Calculated properties

ZnAl2S2TeSe in P1, on the lattice of ZnGa2S2TeSe
functional: r²SCAN
computed energy gap: 2.6 eV

magnesium carbodiimide (MgCN2) in P6_3/mmc
functional: PET-OMat-S (machine-learned potential)
atomic volume: 11 Å³/atom

Zr2TiS6 in P-31c
functional: GLLB-SC
hole eff. mass (directional harmonic avg.): 0.782 m_e

MgV2O2F8 in C2/m, (001)-plane biaxial strain: -2%
functional: r²SCAN+D3(BJ)
atomic volume: 13 Å³/atom

Ag2BiGaSe4 in P-1, chemically ordered, P-1
functional: WC
remark: doubtful: it includes the strain energy of another functional's geometry
ΔEf: -0.3 eV per atom

Sn2Pb2GeSTe4 in Imm2, (001)-plane biaxial strain: -0.5%
functional: optB86b-vdW
computed smallest direct gap: 0.731 eV

Ru3Ga in Pm-3m
functional: SevenNet-0 (machine-learned potential)
longitudinal wave velocity of the polycrystalline aggregate: 5.004 km/s
transverse elastic wave velocity in the polycrystal: 1.253 km/s
Debye temperature ΘD from the average sound velocity: 176.9 K

AgCuHgGeSe4 in Ama2
functional: GGA-PBEsol
atomic volume: 25 Å³/atom

HfAu2 in I4/mmm
functional: LAK
atomic volume: 19 Å³/atom

Nb7Co in Pm-3
functional: MACE-MPA-0 (machine-learned potential)
remark: without LO-TO splitting
ω_max(Γ): 267 1/cm

ordered Sn2Ge0.5Si0.5C in Pm
functional: GGA-PBEsol
atomic volume: 22 Å³/atom

indium pyrosilicate (In2Si2O7) in P2_1/m, +0.75% uniaxial strain parallel to [100]
functional: PET-OMat-S (machine-learned potential)
atomic volume: 12 Å³/atom
experiment: unstrained In2Si2O7 (C2/m): volume 11.89 Å³/atom (300 K, diffraction)